Calculated properties

formula & space group & case & method & remark & result & experiment \\
\hline
YLiOSe & #160 & - & r2SCAN+D3(BJ) & doubtful & harmonic mean of the directional hole effective masses 0.565 m_e & - \\
RbBaSb & P63/mmc & - & LDA & - & V/N 38.0 A^3/atom & - \\
Ti4InN2S & P-6m2 & - & SevenNet-l3i5 (machine-learned potential) & - & V/N 13.5 A^3/atom & - \\
omega-columbium & - & [1-100] axis strained by +3%, remaining dimensions unchanged & PET-OMAD-S (machine-learned potential) & - & strain energy E_s 10.61 meV atom⁻¹; σ_uniaxial (tensile > 0) 6.444 GPa & - \\
AlPt6Ta & #123 & - & HSE & - & C33 364.6 GPa; C44 135.1 GPa; ν_VRH 0.315; isotropic aggregate V_P 4.658 km/s; v_t (polycrystal) 2.422 km/s; Θ_D (elastic) 326.4 K & - \\
Cd3Hg2S5 & #160 & - & HSEsol & - & computed bandgap 1.19 eV & - \\
Ba3Lu4O9 & R3 & - & v2-sregTM & - & computed E_g (direct) 3.355 eV & band gap 5.64 eV (powder, diffuse reflectance) \\
NbMoB2 & Amm2 & - & PET-OMAD-S (machine-learned potential) & - & V/N 10.7 A^3/atom & - \\
Zn2Mg2SeTe3 & #115 & - & PET-OMat-S (machine-learned potential) & - & formation energy from the elements -0.71 eV per atom & - \\
HfZnCu2S4 & #121 & - & r²SCAN & - & V/N 19.7 A^3/atom & - \\
GaAuSrBa & #160 & - & r²SCAN & - & electron-phonon resistivity at 300 K 72.1 uOhm cm & - \\
ZnNaCsS2 & #119 & - & TPSS & - & V/N 25.9 A^3/atom & - \\
IrYP2 & #119 & - & LDA & - & formation energy from the elements -1.08 eV per atom & - \\
Ca4NBiTe & #63 & - & GGA-PBEsol & - & V/N 25.8 A^3/atom & - \\
Ni6ZrSi4 & #187 & - & r²SCAN & - & lattice parameter along the a axis 6.524 Å; lattice parameter c 3.590 Å; ρ 6.975 g/cm³; average distance from each atom to its closest neighbor 2.304 Å & - \\
SnCuAsTe & #160 & - & LAK & - & D(E) averaged from about 0.2 eV below to about 0.2 eV above E_F 0.169 states/eV per atom; average electron speed at the Fermi level 4.171 10⁵ m/s & - \\